{"formula": "Ti5Al2C3", "sg": "R-3m", "case": "Mg substituting for Al, 1 in 8", "xc": "r2SCAN", "unit-cell edge length a [Å]": 3.068, "lattice constant c [Å]": 48.91, "average bond length at the dopant site (12 nearest neighbors) [Å]": 3.015, "ΔV/V (per-atom volumes) [%]": 1.028}
{"formula": "AgF4Pd", "sg": "C2/c", "case": "Cl on the F site (ClF) (2-fold site), 1 in 16", "xc": "r2SCAN", "unit-cell edge length a [Å]": 7.229, "lattice parameter b [Å]": 10.83, "lattice constant c [Å]": 5.878, "average bond length at the dopant site (2 nearest neighbors) [Å]": 2.324, "ΔV/V (per-atom volumes) [%]": 4.112}
{"formula": "Ge2Ni3", "sg": "R-3m", "xc": "r2SCAN", "unit-cell edge length a [Å]": 4.937, "lattice constant c [Å]": 18.41, "calculated density [g/cm3]": 8.239, "average nearest-neighbor distance ⟨d_NN⟩ [Å]": 2.392, "shortest interatomic distance d_min [Å]": 2.374}
{"formula": "Cd4Mg2SSe5", "sg": "Pm", "xc": "HSE06", "unit-cell edge length a [Å]": 7.380, "lattice parameter b [Å]": 4.273, "lattice constant c [Å]": 10.46}
{"formula": "Au4Ca3", "sg": "R-3", "xc": "r2SCAN", "unit-cell edge length a [Å]": 13.73, "lattice constant c [Å]": 11.93}
{"formula": "CdPb2S3", "sg": "Immm", "xc": "r2SCAN", "unit-cell edge length a [Å]": 4.059, "lattice parameter b [Å]": 5.896, "lattice constant c [Å]": 12.31}
{"formula": "AsCs2F6Rb", "sg": "Fm-3m", "case": "Pb on the As site (PbAs), 1 in 4", "xc": "r2SCAN", "unit-cell edge length a [Å]": 9.519, "average bond length at the dopant site (6 nearest neighbors) [Å]": 2.210, "ΔV/V (per-atom volumes) [%]": 2.813}
{"formula": "Cu2ZnSnS4", "sg": "I-42m", "case": "Pd substituting for Cu, 1 in 10", "xc": "r2SCAN", "unit-cell edge length a [Å]": 5.405, "lattice constant c [Å]": 10.93, "average bond length at the dopant site (4 nearest neighbors) [Å]": 2.394, "ΔV/V (per-atom volumes) [%]": 0.696}
{"formula": "ThCr2Si2-type As2BaRh2", "sg": "I4/mmm", "xc": "r2SCAN", "unit-cell edge length a [Å]": 4.053, "lattice constant c [Å]": 13.03, "calculated density [g/cm3]": 7.646, "average nearest-neighbor distance ⟨d_NN⟩ [Å]": 2.644, "shortest interatomic distance d_min [Å]": 2.447, "measured": "a = 4.056, c = 12.797 Å (tetragonal ThCr2Si2 type, 293 K, single crystal X-ray diffraction)"}
{"formula": "GaAl4As2Sb3", "sg": "R3m", "case": "Se substituting for Sb (next to 3 Al and 1 Ga), 1 in 12", "xc": "r2SCAN", "unit-cell edge length a [Å]": 4.216, "lattice constant c [Å]": 51.60, "average bond length at the dopant site (4 nearest neighbors) [Å]": 2.600, "ΔV/V (per-atom volumes) [%]": -0.575}
{"formula": "SbTaO4", "sg": "Pnna", "xc": "r2SCAN", "unit-cell edge length a [Å]": 5.559, "lattice parameter b [Å]": 11.89, "lattice constant c [Å]": 4.970, "measured": "a = 4.916, b = 11.78, c = 5.542 Å (diffraction, on the paper's own axes)"}
{"formula": "SrPt3Si2", "sg": "P6/mmm", "case": "Sb substituting for Si, 5.56% Sb", "xc": "r2SCAN", "unit-cell edge length a [Å]": 5.798, "lattice constant c [Å]": 3.711, "average bond length at the dopant site (6 nearest neighbors) [Å]": 2.722, "ΔV/V (per-atom volumes) [%]": 2.719}
{"formula": "B4O7Sr", "sg": "Pmn21", "xc": "HSE06", "unit-cell edge length a [Å]": 10.73, "lattice parameter b [Å]": 4.424, "lattice constant c [Å]": 4.231, "measured": "a = 10.724, b = 4.447, c = 4.239 Å (diffraction, on the paper's own axes)"}
{"formula": "CuO", "sg": "P42/mmc", "case": "P on the O site (PO), 5% P", "xc": "r2SCAN", "unit-cell edge length a [Å]": 2.924, "lattice constant c [Å]": 5.149, "average bond length at the dopant site (4 nearest neighbors) [Å]": 2.166, "ΔV/V (per-atom volumes) [%]": 2.589}
{"formula": "As2GeTe4", "sg": "R-3m", "xc": "rVV10", "unit-cell edge length a [Å]": 4.197, "lattice constant c [Å]": 40.23, "measured": "a = 4.083, c = 40.38 Å (trigonal)"}
{"formula": "Al2GaN3", "sg": "C2/m", "xc": "r2SCAN", "unit-cell edge length a [Å]": 12.63, "lattice parameter b [Å]": 2.900, "lattice constant c [Å]": 5.805}